According to PBEsol, Na2Ag2Cl3Br [P4/mmm] has a longitudinal wave velocity of the polycrystalline aggregate of 3.593 km s⁻¹, a polycrystalline shear wave velocity of 1.719 km s⁻¹ and a θD from elastic constants of 206.4 K.

At the WC level, Ga4AlP4As [Imm2] (under biaxial strain of +1.6% in the (010) plane, other dimensions fixed) shows a theoretical band gap of 1.29 eV.

According to HISS, Sr2RhAg [P4/mmm] has an average Fermi velocity of 7.975 10⁵ m/s, a Hill-averaged shear modulus GH of 16.68 GPa, a Young's modulus E in the Hill approximation of 43.78 GPa, an elastic stiffness coefficient c11 of 60.05 GPa, an elastic stiffness coefficient c12 of 29.88 GPa and an elastic stiffness coefficient c13 of 28.40 GPa.

At the PBEsol+SOC level, Pt2CuAl4 [P4/mmm] (remark: doubtful: it includes the strain energy of another functional's geometry) shows an enthalpy of formation of -0.75 eV/atom.

At the HSE06 level, TiWInC [P6_3mc] shows a V/N of 14.4 Å³ per atom.

According to LDA, SrZnO2 [R-3m] has an enthalpy of formation of -2.27 eV/atom.

At the optPBE-vdW level, CsRbH4As2 [Pm] shows an electron band mass of 0.33 m₀.

According to MVS, Au3Sn6BiSb2 [C2/m] (uniaxial strain ε = +0.75% along [001]) has a near-Fermi-level density of states (DOS, window half-width ≈ 0.4 eV) of 0.412 states/eV per atom.

At the r2SCAN level, scheelite CaWO4 (sheared by +0.75% between the [001] and [110] axes) shows a static dielectric constant of 10.3. In the lab, unstrained CaWO4 (I41/a) shows a static permittivity of 10.7 (powder, microwave permittivity measurement).

According to r2SCAN, Ti2IrSi2 [P4/mbm] has a near-Fermi-level density of states (DOS, window half-width ≈ 0.2 eV) of 0.468 states/eV per atom.

According to MVS, Cd3HgZn2Te6 [P3m1] (under an applied pressure of 1 GPa) has a theoretical band gap of 1.92 eV.

At the MACE-MPA-0+D3(BJ) (machine-learned potential) level, Li2SnGeBr6 [R3] shows a softest optical mode frequency at q = 0 (negative if unstable) of 48.17 cm-1.

At the r2SCAN level, YMg2Si2 [C2/m] shows a V/N of 20.1 Å³ per atom.

According to HSE06, LaSF [R-3m] has a theoretical min. direct gap of 4.076 eV. When LaSF (P4/nmm) is measured, the band gap is 2.71 eV (powder, diffuse reflectance).

According to LDA, lonsdaleite Ge has a softest optical mode frequency at q = 0 (negative if unstable) of 51.79 cm-1.

At the r2SCAN level, SrAs2Se2S2 [P1] shows a V/N of 28.3 Å³ per atom.

According to r2SCAN, InGaAl2Sb4 [Cm] (remark: without LO-TO splitting) has a highest Γ-point phonon frequency of 314 cm-1.

According to PBEsol, ZrTiAgIn [P4mm] (keeping the ZrTiCuIn lattice) has a bulk resistivity at room temperature of 19.4 μΩ·cm.

According to r2SCAN, Ca2RhAuN [P4/mmm] has a bulk resistivity at room temperature of 7.3 μΩ·cm.

At the PBEsol level, Al4GaN5 [Immm] (biaxial ε∥ = -3.6%, (001) plane) (remark: without LO-TO splitting) shows a highest Γ-point phonon frequency of 801 cm-1.

At the r2SCAN level, Mn2RhIn [F-43m] (remark: not the ground state) shows a density of 8.575 g/cm^3, an average nearest-neighbour interatomic distance of 2.741 Å, a lattice parameter a of 6.331 Å and a mean distance between the rhodium site and the 8 closest atoms of 2.741 Å.

According to r2SCAN, Ta2Fe3Ni [R-3m] has a near-Fermi-level density of states (DOS, window half-width ≈ 0.4 eV) of 0.888 states/eV per atom, a spin polarization ratio near the Fermi energy of -14.19 % and a maximum local spin moment of 1.903 μ_B.

At the PBEsol level, MnRhPtAl [F-43m] shows a magnetic moment per atom of 1.13 μB/atom.

At the HSE06 level, Rb2KAu3Bi2 [R-3m] shows a theoretical min. direct gap of 1.625 eV, a harmonic average of the effective mass of holes over crystal directions of 0.436 m₀, a Hill-averaged shear modulus GH of 5.43 GPa, a Young's modulus E in the Hill approximation of 14.64 GPa, an elastic stiffness coefficient c11 of 24.85 GPa and an elastic stiffness coefficient c12 of 8.25 GPa.